crystal	symmetry	system	theory	remark	result	observed
Co4Fe5Ni	#123	-	MACE-MPA-0 (machine-learned potential)	-	cell volume per atom 11.7 Å^3/atom	-
PbSb2Sn	#160	-	r2SCAN	doubtful: it includes the strain energy of another functional's geometry	formation enthalpy 0.06 eV atom⁻¹	-
PtReS4	#10	-	rev-vdW-DF2	-	cell volume per atom 18.0 Å^3/atom	-
AlH3O3	#19	(001) biaxial strain, ε = -2%	PBE0@PBE	-	calculated bandgap energy 8.62 eV	-
CdIn2O6Zn2	#160	-	PBE	-	electron effective mass 0.12 m₀	-
Hg2STe	#69	-	PET-MAD-S 1.6 (machine-learned potential)	-	formation enthalpy 0.11 eV atom⁻¹	-
SI2	P42/mnm	-	PBE0	-	calculated bandgap energy 2.38 eV	-
KNaFeF4	I4mm	at 3 GPa	vdW-DF2	-	calculated bandgap energy 0.61 eV	-
KLiNbO6Ta	#146	-	r2SCAN	-	calculated minimum direct energy gap 2.948 eV	-
BaYAu2O5	P4/mmm	-	MACE-MPA-0 (machine-learned potential)	-	formation enthalpy -1.61 eV atom⁻¹	-
AlLaO4Pb	#107	-	r2SCAN	-	formation enthalpy -2.87 eV atom⁻¹	-
CuInTe2	P3m1	-	PBE	-	cell volume per atom 31.1 Å^3/atom	CuInTe2 (I-42d): volume 29.33 Å³/atom (diffraction)
Mo2SSeTe2	#156	-	LDA	-	calculated minimum direct energy gap 0.329 eV	-
Ba3Sr	#194	-	PBE+D3	-	formation enthalpy 0.00 eV atom⁻¹	-
Mg2O3Zn	#164	[0001] axis strained uniaxially by -1%	PBEsol+D3(BJ)	-	cell volume per atom 9.2 Å^3/atom	-
Mn2Au	I4/mmm	-	LDA	not the ground state; doubtful: it includes the strain energy of another functional's geometry	formation enthalpy 0.49 eV atom⁻¹	-